DFT results

O2 Pb1 Tl2 in P3̄m1 by r²SCAN+rVV10 → bulk modulus 38 GPa
F2 O1 Th1 in P6₃/mmc by r2SCAN → density 9.14 g/cm³, energy above competing phases -3 meV/atom, cohesive energy 6.98 eV/atom; vs lab value: F2 O1 Th1 (phase not stated): density 9.1 g/cm³
Cr3 Li1 Mn2 O8 in R3m by r²SCAN+U → net magnetic moment 0.5 μB/atom
Lu1 Pt2 Si2 in Fmmm by r2SCAN → volume 17 Å³/atom; vs lab value: Lu1 Pt2 Si2 (I4/mmm): volume 16.67 Å³/atom (diffraction)
Be1 P2 Rb2 in Cmc2₁ by HSE06 → calculated band gap 2.0 eV
Fe1 Ga1 Rh2 in Fm3̄m by PBE → density 10.02 g/cm³, energy above competing phases -52 meV/atom, cohesive energy 5.16 eV/atom, states at Fermi level 1.19 per eV per atom
Sr2MnPoO6 in Fm-3m by r²SCAN+U → magnetisation 0.00 T
F9 In1 Zr2 in P321 by PBE → density 3.05 g/cm³, energy above competing phases -6 meV/atom, cohesive energy 5.48 eV/atom